DFT results

According to PBE+D4, monazite-type bismuth phosphate has an atomic volume of 12.6 A^3/atom. In the lab, BiPO4 (P21/m) shows a volume of 13.44 Å³/atom (diffraction).
According to PET-OMat-S+D3(BJ) (machine-learned potential), Al4Te2SeS (P3m1) (biaxially strained by -1.6% in the (0001) plane) has an atomic volume of 25.9 A^3/atom.
At the SevenNet-l3i5 (machine-learned potential) level, PdPtGeSi (P4mm) (remark: doubtful: it relaxed to a cell whose proportions differ from the given one's by over 8%) shows an atomic volume of 15.6 A^3/atom.
At the DFT-PBE level, Na3BiSbCl9 (P3m1) shows an atomic volume of 35.9 A^3/atom.
According to DFT-r2SCAN, TiHfCN (P4/mmm) has an atomic volume of 11.1 A^3/atom.
At the PBE+D3(BJ) level, CuScAsCl (R3m) shows an atomic volume of 22.1 A^3/atom.
According to DFT-PBE, PtFe (Pm-3m) (remark: not the ground state) has an atomic volume of 14.3 A^3/atom. As measured, PtFe (P4/mmm) has a volume of 13.70 Å³/atom (diffraction).
At the rev-vdW-DF2 level, Al2B4N5P (Cm) (biaxially strained by -0.8% in the (001) plane) shows an atomic volume of 11.8 A^3/atom.
According to PET-OMat-S (machine-learned potential), cubic double perovskite barium iron molybdate (at a pressure of 4.5 GPa) has an atomic volume of 13.4 A^3/atom. When Ba2FeMoO6 (Fm-3m) at ambient pressure is measured, the volume is 13.13 Å³/atom (diffraction).
According to DFT-PBEsol, Ba2CaOsO6 (Fm-3m) (+0.75% biaxial strain in the (111) plane) has an atomic volume of 14.6 A^3/atom. Measurements on unstrained Ba2CaOsO6 (Fm-3m) find a volume of 14.60 Å³/atom (diffraction).
At the DFT-PBE level, CaFCl (P63/mmc) (biaxially strained by -1% in the (11-20) plane) shows an atomic volume of 18.5 A^3/atom. When unstrained CaFCl (P4/nmm) is measured, the volume is 17.23 Å³/atom (diffraction).
At the PET-OMat-S (machine-learned potential) level, rutile hafnium oxide (biaxially strained by -1.5% in the (001) plane) shows an atomic volume of 12.4 A^3/atom. Experimentally, unstrained HfO2 (P21/c) has a volume of 11.53 Å³/atom (diffraction).
At the PET-OMat-S (machine-learned potential) level, K2Sn2Se5 (C2/c) (biaxially strained by +1% in the (010) plane) shows an atomic volume of 32.1 A^3/atom.
At the PET-OMat-S (machine-learned potential) level, ScSn3Si4 (Pm-3m) (biaxially strained by +0.75% in the (001) plane) shows an atomic volume of 22.4 A^3/atom.
At the PET-OMat-S (machine-learned potential) level, HgMnSSe (Cm) (biaxially strained by +4.5% in the (001) plane) (remark: doubtful) shows an atomic volume of 27.7 A^3/atom.
At the DFT-PBE level, Mn6InGaC2 (P4/mmm) (-3% biaxial strain in the (001) plane) shows an atomic volume of 11.2 A^3/atom.
At the PET-OMAD-S (machine-learned potential) level, NiCu4 (C2/m) (+3% biaxial strain in the (001) plane) shows an atomic volume of 11.3 A^3/atom.
At the DFT (LDA) level, cubic barium titanate (Pm-3m) shows an atomic volume of 12.4 A^3/atom. In experiments on it, the volume is 12.89 Å³/atom (diffraction).
According to DFT-r2SCAN, Ca3Ga (Fm-3m) has an atomic volume of 30.3 A^3/atom.
According to DFT-PBE, PrNi9In2 (P4/mbm) has an atomic volume of 13.9 A^3/atom.
At the DFT-r2SCAN level, KLaZr2O6 (I-42m) shows an atomic volume of 13.9 A^3/atom.
At the PET-OMat-S (machine-learned potential) level, FeNi5 (P-3m1) (-2.4% [0001] uniaxial strain) shows an atomic volume of 10.8 A^3/atom.
According to PET-OMAD-S (machine-learned potential), YInAlN3 (Imm2) (at 16 GPa) has an atomic volume of 10.9 A^3/atom.
At the DFT-PBEsol level, TiNbW2Co8 (P3m1) (biaxially strained by +2.25% in the (11-20) plane) shows an atomic volume of 12.1 A^3/atom.